Calculated properties

Crystal & Space group & Case & Theory & Calculated bandgap energy [eV] & experiment \\
\hline
ScSe & - & (110) film, about 12 Å thick, with Te for the outermost Se & DFT-LDA & 0.00 & - \\
zincblende GaN & - & - & DFT (PBE) & 1.54 & band gap 3.3 eV (cubic) \\
Ag4SO & P-43m & - & HSEsol & 1.76 & - \\
3R-MoSe$_{2}$ & - & - & LDA (VWN) & 0.69 & MoSe2 (R3m): optical gap 1.54 eV (nanostructure, 1 layer, photoluminescence) \\
triclinic Sc$_{2}$TaNbO$_{8}$ & P1 & - & r2SCAN meta-GGA & 3.22 & - \\
(1 1 0)-oriented tetragonal NaLaO$_{2}$ surface & I4$_{1}$/amd & 6.8 Å film & PBE+rVV10L & 1.86 & - \\
LN-type ZnSnO$_{3}$ & - & - & DFT-LDA & 1.05 & band gap 3.4 eV \\
(0 0 1)-oriented monoclinic HfTiO$_{4}$ surface & P2$_{1}$ & 5.0 Å film & DFT (PBEsol) & 2.64 & HfTiO4 (orthorhombic, Pbcn): optical gap 3.42 eV (film, annealed, indirect allowed transition, XPS Hf:Ti 0.38:0.62, optical absorption) \\
InGa2As3 & Cmc21 & (010) surface, 7.1 Å film & HSE06@PBE & 1.69 & - \\
MgZnO2 & P3m1 & (11-20) surface, 4.9 Å film & r2SCAN meta-GGA & 2.74 & MgZnO2 (alloy, P63mc): band gap 4.5 eV (film) \\
cubic Cs$_{3}$RbH$_{4}$ & Pm$\bar{3}$m & - & PBE+D3 & 1.85 & - \\
rhombohedral BiSbSe$_{2}$Te & R3m & atomically thin sheet, 3 layers & HSE06@PBE & 0.85 & bulk BiSbSe2Te (alloy, R-3m): band gap 0.26 eV (5 K, onset of infrared transmittance) \\